DFT results

## YClBr<sub>2</sub> (C2/m, No. 12), Se<sub>Br</sub>, 1 in 16
evGW@r2SCAN results
remark: doubtful
calculated largest energy gap near the Fermi level: 3.913 eV

## Mg<sub>3</sub>In<sub>2</sub>SnO<sub>8</sub> (Cm, No. 8), v<sub>O</sub><sup>×</sup> (site 5 of 8), 28-atom cell
HISS results
remark: doubtful
calculated largest energy gap near the Fermi level: 1.959 eV

## MgHg<sub>6</sub>Te<sub>7</sub> (Cm, No. 8), Hg<sub>i</sub><sup>×</sup>, 42-atom cell
DFT-HSE06 results
calculated largest energy gap near the Fermi level: 0.222 eV
calculated gap between the highest occupied and lowest unoccupied levels: 0.222 eV

## alpha-PbO2-type SnO2 (Pbcn)
r2SCAN+D3(BJ)-ATM results
calculated largest energy gap near the Fermi level: 2.152 eV
calculated gap between the highest occupied and lowest unoccupied levels: 2.152 eV
experimental value: SnO2 (Pbcn): band gap = 3.74 eV (film, optical transmission)

## HfSnO<sub>4</sub> (P-42<sub>1</sub>m, No. 113)
RS-DDH results
calculated largest energy gap near the Fermi level: 5.043 eV
calculated gap between the highest occupied and lowest unoccupied levels: 5.043 eV

## Ga<sub>2</sub>Al<sub>5</sub>As<sub>7</sub> (Imm2, No. 44), O<sub>i</sub><sup>×</sup>, 28-atom cell
DFT-HSE06 results
calculated largest energy gap near the Fermi level: 2.040 eV
calculated gap between the highest occupied and lowest unoccupied levels: 2.040 eV

## SrSiV<sub>2</sub>O<sub>8</sub> (P-3, No. 147), Cu<sub>i</sub><sup>×</sup>, 36-atom cell
DFT-PBEsol results
calculated largest energy gap near the Fermi level: 1.770 eV
calculated gap between the highest occupied and lowest unoccupied levels: 0.000 eV

## BaAgBiTe<sub>3</sub> (P2<sub>1</sub>/m, No. 11), Se<sub>Te</sub> (6-fold site), 16.7% Se
DD-RSH-CAM results
calculated largest energy gap near the Fermi level: 1.664 eV
calculated gap between the highest occupied and lowest unoccupied levels: 1.664 eV

## tungstia (Pbcm, No. 57)
r2SCANh results
calculated largest energy gap near the Fermi level: 2.512 eV
calculated gap between the highest occupied and lowest unoccupied levels: 2.512 eV
experimental value: WO3 (P21/c): band gap = 2.75 eV

## c-elemental silicon
DSH results
calculated largest energy gap near the Fermi level: 1.243 eV
calculated gap between the highest occupied and lowest unoccupied levels: 1.243 eV
experimental value: band gap = 1.1 eV (diamond cubic)

## ordered Mg<sub>0.25</sub>Hg<sub>0.25</sub>Zn<sub>0.5</sub>Se (I-42m, No. 121), Cu<sub>Zn</sub>, 1 in 8
DFT-PBEsol results
calculated largest energy gap near the Fermi level: 0.699 eV
calculated gap between the highest occupied and lowest unoccupied levels: 0.000 eV

## Cd<sub>3</sub>Ga<sub>2</sub>GeO<sub>8</sub> (Cm, No. 8), v<sub>O</sub><sup>×</sup> (site 5 of 8), 28-atom cell
r2SCAN+rVV10 results
calculated largest energy gap near the Fermi level: 1.346 eV
calculated gap between the highest occupied and lowest unoccupied levels: 1.346 eV